First-principles data

rhombohedral KYO2 (potassium yttrium oxide) [No. 166]
functional: DFT-r2SCAN
volume: 16.0 Å³/atom

cubic perovskite BaSiO3
functional: DFT-r2SCAN
volume: 10.9 Å³/atom

monoclinic Fe-Al compound Fe3Al8 [No. 15]
functional: r2SCAN+rVV10
volume: 13.4 Å³/atom

B2 CoGa
functional: DFT-PBEsol
volume: 11.4 Å³/atom
observed: volume 11.92 Å³/atom (diffraction)

cubic HgMn2Te4 (mercury manganese telluride) [No. 227]
functional: DFT-r2SCAN
volume: 29.4 Å³/atom

monoclinic Ag2ZnGeSeS3 [No. 8]
functional: DFT-r2SCAN
volume: 22.2 Å³/atom

Aurivillius-phase BaBi2Nb2O9
functional: DFT-HSE06
volume: 13.6 Å³/atom

hexagonal TaS2 (tantalum sulfide) [No. 194]
functional: DFT-r2SCAN
volume: 20.5 Å³/atom
observed: volume 19.18 Å³/atom (diffraction)

monoclinic YCrO4F [No. 14]
functional: r2SCAN+U
volume: 13.1 Å³/atom

tetragonal AgZn2BO4 [No. 121]
functional: DFT-HSE06
volume: 10.5 Å³/atom

double perovskite Ba2FeWO6 [No. 225]
functional: DFT-r2SCAN
volume: 13.2 Å³/atom
observed: volume 13.46 Å³/atom (diffraction)

sulvanite-type Cu3VTe4 [No. 215]
functional: r2SCAN+rVV10
volume: 25.0 Å³/atom

cubic Sr-Pd compound SrPd [No. 221]
functional: r2SCAN+rVV10
volume: 24.9 Å³/atom

ScZr3O [Pm-3m]
functional: DFT-r2SCAN
volume: 18.8 Å³/atom

monoclinic Ca2InRuO6 (calcium indium ruthenium oxide) [No. 12]
functional: DFT-r2SCAN
volume: 12.3 Å³/atom

orthorhombic Co-Al compound CoAl6 [No. 63]
functional: DFT-PBEsol
volume: 14.8 Å³/atom

Cu3Au-type NiPt3
functional: DFT-r2SCAN
volume: 14.3 Å³/atom

orthorhombic BaAu2P4 (barium gold phosphide) [No. 70]
functional: DFT-r2SCAN
volume: 23.3 Å³/atom
observed: volume 22.54 Å³/atom (293 K, diffraction)

monoclinic CsAg3Te2 (cesium silver telluride) [No. 12]
functional: r2SCAN+rVV10
volume: 29.4 Å³/atom

YGeH [Cmcm]
functional: DFT-r2SCAN
volume: 15.6 Å³/atom

tetragonal Ag2InBSe4 [No. 82]
functional: DFT-HSE06
volume: 23.5 Å³/atom

calcium ferrite-type NaRh2O4
functional: DFT-r2SCAN
volume: 10.5 Å³/atom
observed: volume 10.51 Å³/atom (diffraction)

Hf3CBi [Pm-3m]
functional: r2SCAN+rVV10
volume: 18.7 Å³/atom

monoclinic MnB4 (manganese boride) [No. 14]
functional: revTPSS
volume: 7.1 Å³/atom
observed: MnB4 (C2/m): volume 7.33 Å³/atom (diffraction)